DFT results

At the r2SCAN+rVV10 level, NbFeSb [F-43m] shows a calculated band gap Eg of 0.7 eV. In the lab, NbFeSb (F-43m) shows a band gap of 0.41 eV (room-temperature FTIR reflectance).
At the AM05 level, Mg5S3Se3Zn [R3] shows a formation enthalpy of -1.1 eV atom⁻¹.
According to r2SCAN, Sc3FeO [Pm-3m] has a lattice parameter a of 4.352 angstrom, a calculated density of 4.165 g/cm^3 and an average nearest-neighbor distance ⟨dNN⟩ of 2.356 angstrom.
At the r2SCAN-L level, LaLuIr4B4N2 [Cmmm] (remark: doubtful: the cell and its end members may not have kept one structure) shows an energy relative to the composition-weighted average of LaIr2B2N and LuIr2B2N in their I4/mmm forms of 6.472 meV per atom.
According to HISS, Ga2S3TeTl2 [P3m1] (1.5 GPa) has a calculated min. direct gap of 0.931 eV.
At the PBEsol level, Ag2BaPt3 [P6/mmm] shows a lowest zone-center optical phonon frequency (negative if imaginary) of 33.58 cm⁻¹.
At the PBEsol level, NaCa2AsO [P4/mmm] (remark: doubtful) shows a static dielectric constant ε0 of 25.
According to PBEsol, AuCd2Pd [Fmmm] has a volume of 17 Å^3/atom.
At the LDA level, Ag2In [Cmcm] (+1.5% biaxial strain in the (001) plane) shows a calculated band gap Eg of 0.0 eV.
According to SevenNet-l3i5 (machine-learned potential), Ba2Mg2Se3Te [Pm] has a formation enthalpy of -1.5 eV atom⁻¹.
According to MACE-MPA-0 (machine-learned potential), CaCu4P2 [R-3m] (cell parameters taken from CaCu4As2) has a lowest zone-center optical phonon frequency (negative if imaginary) of 48.23 cm⁻¹.
At the r2SCAN+D3(BJ) level, LaSbAs [P-6m2] shows a formation enthalpy of -0.8 eV atom⁻¹.
According to rev-vdW-DF2, stannous sulfide [P3m1] (+1.5% equibiaxial strain in (0001)) (remark: doubtful: it relaxed to a cell whose proportions differ from the given one's by over 8%) has a volume of 28 Å^3/atom. Experimentally, unstrained SnS (Pnma) has a volume of 24.54 Å³/atom (diffraction).
According to OFR2, Ga2InS3Sc6 [C2/m] has a volume of 19 Å^3/atom.
At the PET-OMat-S+D3(BJ) (machine-learned potential) level, MgO3Pt [Cmcm] shows a volume of 10 Å^3/atom.
According to r2SCAN+rVV10, S5SeSnTi2 [P3m1] has a calculated density of 3.961 g/cm^3, an average nearest-neighbor distance ⟨dNN⟩ of 2.484 angstrom, a lattice parameter a of 3.525 angstrom, a c-axis lattice parameter of 17.68 angstrom and a ⟨d⟩ from the Sn site to its 6 NNs of 2.535 angstrom.
At the r2SCAN level, elemental rhodium [P63/mmc] ((0001) biaxial strain, ε∥ = +2%, ε⊥ = 0) shows a basal-plane ρλ of 4.412 10⁻¹⁶ Ω m², a ρ × λ parallel to the c axis of 3.621 10⁻¹⁶ Ω m², an energy difference ΔE with respect to the unstrained lattice of 21.96 meV per atom and an avg. in-plane stress (+ = tension) of 11.79 GPa.
According to SCC-DFTB (tight binding), Si [Ia-3] has a lowest zone-center optical phonon frequency (negative if imaginary) of 170.7 cm⁻¹.
At the HSE06 level, Cu2HgSe2SnTe2 [Fmm2] (under uniaxial strain of -1% in the [010] direction) (remark: doubtful) shows a calculated min. direct gap of 0.231 eV.
According to AM05, Cd2Mg2S3Se [Pmm2] has a calculated band gap Eg of 1.8 eV.
According to HSE06+BSE, CsF6KPb [P3m1] (-1% equibiaxial strain in (0001)) has a ground-state direct-exciton binding energy of 2.790 eV, a spectral position of the lowest-energy bright exciton of 3.410 eV and a refractive index at λ = 589 nm from the Bethe–Salpeter equation of 1.651.
According to PBEsol, GeLi2S2Se2Sr [C2] has a mean Li–neighbor distance (4 nearest neighbors) of 2.503 angstrom.
At the SCAN+rVV10 level, HfTa2W3 [P-3m1] shows a mean density of states in a window of roughly ±0.2 eV centred on EF of 0.952 states/eV per atom.
At the LDA level, GeSiSn2 [P3m1] (+1.5% equibiaxial strain in (11-20)) shows a mean density of states in a window of roughly ±0.2 eV centred on EF of 0.257 states/eV per atom and a ⟨vF⟩ of 4.543 10⁵ m/s.
At the r2SCAN level, Al3Ni2 [Immm] (-1% equibiaxial strain in (100)) shows a mean density of states in a window of roughly ±0.2 eV centred on EF of 0.410 states/eV per atom, an energy difference ΔE with respect to the unstrained lattice of 2.059 meV per atom and an avg. in-plane stress (+ = tension) of -2.682 GPa.
At the SevenNet-0 (machine-learned potential) level, SrPbSn2O6 [R3] (-0.8% uniaxial strain along [0001]) shows a volume of 16 Å^3/atom.
According to PET-OMAD-S (machine-learned potential), Zr2CuZn6 [P6/mmm] has a modulus of rigidity (Hill average) of 39.73 GPa, an E_VRH of 105.2 GPa, a single-crystal elastic constant C11 of 175.7 GPa, a single-crystal elastic constant C12 of 81.42 GPa, a single-crystal elastic constant C13 of 64.85 GPa and a single-crystal elastic constant C33 of 134.2 GPa.
According to PBEsol, AlIn3Sb4 [P-43m] (remark: doubtful: the gap is so narrow that the bands may be crossed or inverted) has a calculated min. direct gap of 0.101 eV.
At the rVV10 level, elemental sulfur [P3221] (shear strain of +2.4% between the [1-100] and [11-20] directions) shows a lowest zone-center optical phonon frequency (negative if imaginary) of 19.21 cm⁻¹.
At the r2SCAN level, Ba2O4V [I4/mmm] ((100) biaxial strain, ε∥ = +3%, ε⊥ = 0) (remark: without LO-TO splitting) shows a highest-frequency Γ mode without LO–TO splitting of 552 cm⁻¹.
At the PBEsol level, Sc3RuGa2Al3 [P-62m] shows a volume of 17 Å^3/atom.
According to HSE06, AgBaBiSr [F-43m] has a calculated min. direct gap of 0.674 eV.